First-principles data

We ran DFT (PBEsol) on Rb3MnF6 (space group No. 139) and found that its lattice constant a is 6.186 Å, its lattice constant c is 9.819 Å, its crystal density is 3.760 g cm⁻³ and its ⟨dNN⟩ is 2.187 Å.

We ran DFT (PBE) on Ag2CuAl (space group No. 25) and found that its crystal density is 8.112 g cm⁻³, its ⟨dNN⟩ is 2.740 Å, its lattice constant a is 4.493 Å, its b is 5.619 Å, its lattice constant c is 4.966 Å and its average Al-site bond length (12 nearest neighbors) is 2.804 Å.

When Sr2FeCuO6 (space group Fm-3m) is calculated with DFT (PBEsol), the ΔEf is -1.79 eV/atom.

When Cs2AgInCl6 double perovskite (space group No. 225) (P = 2 GPa) is calculated with DFT (PBE), the calculated energy band gap is 0.93 eV.

We ran DFT (PBE) on TaNbN2 (space group Pmm2) (remark: without LO-TO splitting) and found that its highest-frequency Γ mode without LO–TO splitting is 572 cm^-1.

When Se (space group No. 12) (P = 1 GPa) is calculated with PBE+D3, the average volume per atom is 22.2 Å³/atom. In the lab, Se (P21/c) at ambient pressure shows a volume of 29.81 Å³/atom (299 K, diffraction).

When BNO4 (space group No. 82) is calculated with DFT-LDA, the ΔEf is -1.13 eV/atom.

We ran r2SCAN meta-GGA on FeCo2NiB4 (space group No. 6) (P = 16 GPa) and found that its magnetic moment is 0.07 μ_B/atom.

When CdGeO2 (space group No. 99) is calculated with r2SCAN+rVV10, the reciprocal of the direction-averaged inverse hole effective mass is 0.955 m_e.

When LaB6 (space group No. 221) (under +4.5% shear between [110] and [001]) is calculated with PET-OMat-S (machine-learned potential), the lowest zone-centre optic mode frequency (negative when imaginary) is 150.3 cm^-1.

We ran DFT (PBE) on HfNbO4 (space group No. 119) and found that its DOS within ~0.2 eV of EF is 0.702 states/eV per atom.

We ran LAK on Au (space group Fm-3m) and found that its average volume per atom is 19.3 Å³/atom. As measured, it has a volume of 16.88 Å³/atom (293 K, diffraction).

When CuNi4FeS8 (space group No. 216) is calculated with PET-OMAD-S (machine-learned potential), the average volume per atom is 14.4 Å³/atom.

When CuSbCl2I2 (space group No. 156) is calculated with DFT (PBEsol), the DOS within ~0.2 eV of EF is 0.604 states/eV per atom.

When cubic LaAlO3 (space group Pm-3m) (+1.12% shear strain between [001] and [110]) is calculated with DFT (PBE), the average electron effective mass is 0.59 m_e.

When InGaSe2 (space group R3m) is calculated with r2SCAN+rVV10, the average volume per atom is 26.9 Å³/atom.

When AgCuSn2 (space group Pmm2) is calculated with DFT (PBEsol), the calculated energy band gap is 0.00 eV.

We ran DFT (PBE) on Na2BaMgPNO8 (space group No. 143) ([11-20] axis strained uniaxially by +3.6%) and found that its average electron effective mass is 0.62 m_e.

We ran DFT (PBEsol) on RuNiAl2 (space group No. 65) and found that its lattice constant a is 5.736 Å, its b is 11.56 Å, its lattice constant c is 3.025 Å, its crystal density is 7.078 g cm⁻³ and its ⟨dNN⟩ is 2.509 Å.

We ran MACE-MPA-0 (machine-learned potential) on ordered In0.5Ga0.5AlO3 (space group No. 8) (biaxial ε∥ = +1.5%, (010) plane) and found that its average volume per atom is 11.4 Å³/atom.

We ran DFT-LDA on HfMoO5 (space group No. 12) (86% unlike-species pairs, Cm ordering) (remark: doubtful) and found that its average electron effective mass is 0.81 m_e.

When PbZnBiCl (space group No. 187) is calculated with rev-vdW-DF2, the DOS within ~0.2 eV of EF is 0.272 states/eV per atom.

When ordered Mg0.5Zn0.5O (space group No. 156) (biaxial ε∥ = -1.5%, (0001) plane) is calculated with DFT-LDA, the (0001) out-of-plane strain is 1.692 %.

When YSc2InN4 (space group No. 119) is calculated with PET-MAD-S 1.6 (machine-learned potential), the ΔEf is -1.56 eV/atom.